Computed values

When a 2D sheet of TaHfTe<sub>4</sub> (+1% equibiaxial in-plane strain) is calculated with DFT-LDA, the calculated band gap E<sub>g</sub> is 0.00 eV.
When As4O4SeTe (C2/m) is calculated with PBE+D3(BJ), the E<sub>f</sub> is -0.52 eV atom⁻¹.
When Pb2ZrTiO6 (Imm2) is calculated with DFT (PBE), the calculated band gap E<sub>g</sub> is 2.44 eV.
In experiments on unstrained SrZrO3 (Pnma), the volume is 13.79 Å³/atom (diffraction). When tetragonal SrZrO3 (I4/mcm) (-1.6% uniaxial strain along [001]) is calculated with BLYP, the average volume per atom is 14.5 Å3/atom.
When Ge2Si (Imm2) is calculated with r2SCAN meta-GGA, the average volume per atom is 21.8 Å3/atom.
We ran revPBE on a 2D sheet of ordered Zr<sub>0.5</sub>Ti<sub>0.5</sub>BiBr and found that its work function is 4.29 eV.
We ran DFT (PBEsol) on AuLi<sub>2</sub>Ge (F-43m) (+1.6% uniaxial deformation along [001]) and found that its ρ<sub>calc</sub> is 8.094 g/cm³, its mean nearest-neighbour distance is 2.663 angstrom, its min. Au–1NN distance is 2.663 angstrom, its distance from gold to the furthest atom in its first coordination sphere is 2.663 angstrom and its mean transverse strain ε<sub>trans</sub> is -0.666 %.
When BaPbGe2O6 (P4/mmm) is calculated with DFT (PBEsol), the ρ<sub>calc</sub> is 8.323 g/cm³, the mean nearest-neighbour distance is 2.100 angstrom, the unit cell dimension a is 5.488 angstrom, the c lattice constant is 3.880 angstrom and the mean bond length between the Ba site and its 12 nearest neighbours is 2.754 angstrom.